DFT results

Within HSE06+D3, Ga3SiCN3 (Pmn21, no. 31) is found to have a theoretical minimum direct band gap of 3.67 eV, a theoretical energy gap including spin-orbit interaction of 3.66 eV, a crystal density of 5.60 g/cc and an E_compound − E_competing phases of 58 meV/atom.
PbCaTe2 (R-3m, no. 166) was studied in HSE06, where its theoretical minimum direct band gap equals 2.03 eV and its theoretical energy gap including spin-orbit interaction equals 1.16 eV.
Within HSE06, Cu2HgGeSe2S2 (C2) is found to have a theoretical minimum direct band gap of 0.79 eV.
Within r²SCANh, ordered Mg0.5Hg0.5O (R-3m, no. 166) is found to have a theoretical minimum direct band gap of 3.60 eV, a crystal density of 8.05 g/cc and an E_compound − E_competing phases of 8 meV/atom.
scheelite-type VYO4 was studied in HSE06, where its theoretical minimum direct band gap equals 4.40 eV and its theoretical energy gap including spin-orbit interaction equals 4.40 eV. In the lab, VYO4 (I41/amd) shows an optical gap of 3.7 eV (powder, 295 K, inflection point of the photoluminescence excitation edge). In the lab, VYO4 (zircon, I41/amd) shows a band gap of 3.8 eV (single crystal, optical absorption and reflectance).
Pr3CBr5 (P-1, no. 2) was studied in HSE06 (remark: 4f levels left out), where its theoretical minimum direct band gap equals 0.93 eV and its theoretical energy gap including spin-orbit interaction equals 0.87 eV.
Within HSE06, quartz-type BPO4 is found to have a theoretical minimum direct band gap of 9.59 eV.
LiIn5S8 (F-43m) was studied in HSE06, where its theoretical minimum direct band gap equals 1.66 eV.